| crystal | space group | method | remark | result | experiment |
|---|---|---|---|---|---|
| corundum-type chromium sesquioxide | - | PBE0 | the highest of several in any direction | LO phonon frequency at Γ 756 cm^-1 | - |
| VNa3B6O13 | P212121, #19 | DFT (LDA) | - | cell volume per atom 10.1 Å³ per atom | volume 10.77 Å³/atom (273 K, diffraction) |
| Nb2Cs3AsSe11 | Cc, #9 | r2SCANh | - | cell volume per atom 32.9 Å³ per atom | volume 31.08 Å³/atom (diffraction) |
| Mo3Ni2O8 | P63mc, #186 | DFT (LDA) | - | cell volume per atom 10.2 Å³ per atom | - |
| CsScSe2O6 | Pnma, #62 | r2SCAN0 | - | calculated band gap 6.96 eV | optical gap 5.2 eV (298 K, UV-vis diffuse reflectance) |
| α-Sn | Fd-3m | optB86b-vdW | without LO-TO splitting | ω_max(Γ) 177 cm^-1 | Sn (alpha-Sn, diamond structure, Fd-3m): highest zone-centre phonon 197 cm⁻¹ (film, Raman spectroscopy) |
| Al3Pd2Sm | P6/mmm, #191 | vdW-DF2 | - | cell volume per atom 19.1 Å³ per atom | volume 17.76 Å³/atom (diffraction) |
| Bi3FeMo2O12 | C2/c | BLYP | - | Fe spin magnetic moment ms 3.57 μ_B | - |
| cubic Laves phase Zn2Hf | - | r2SCAN0 | - | formation energy per atom -0.30 eV/atom | - |
| rhombohedral B4C | R-3m | r2SCAN+D3 | - | bulk modulus 236 GPa | bulk modulus 240 GPa (ceramic, 298 K, sample density 2514 kg/m3, ultrasonic) |
| CsGeB3O7 | Pna21 | PBE0 | - | cell length a 9.614 Å; length of lattice vector b 10.101 Å; lattice parameter c 7.032 Å | a = 9.542, b = 9.823, c = 7.009 Å (293 K, diffraction, on the paper's own axes) |
| LuAu2 | I4/mmm | vdW-DF3-opt2 | - | formation energy per atom -0.89 eV/atom | - |
| monoclinic bismuth manganese trioxide | C2/c, #15 | DFT (LDA) | without LO-TO splitting | ω_max(Γ) 554 cm^-1 | highest zone-centre phonon 637 cm⁻¹ (at 300 K, by Raman spectroscopy, on a single crystal) |
| tungsten tetraboride | P63/mmc, #194 | r2SCAN+rVV10 | - | shear modulus of a randomly oriented polycrystal 232 GPa; polycrystalline Young's modulus E 557 GPa; Poisson's ratio (polycrystalline average) 0.199; elastic stiffness c11 587 GPa; elastic stiffness c12 121 GPa; elastic stiffness c13 102 GPa | - |
| Ce2O3 | P-3m1 | HSEsol | - | formation energy per atom -3.64 eV/atom | formation enthalpy -1820 kJ/mol, or -3.772 eV/atom (A-type (hexagonal), 298.15 K) |
| Cs5P5Se12 | P-4, #81 | r2SCAN+rVV10 | - | calculated smallest direct gap 1.86 eV | optical gap 2.17 eV (approximate, absorption edge) |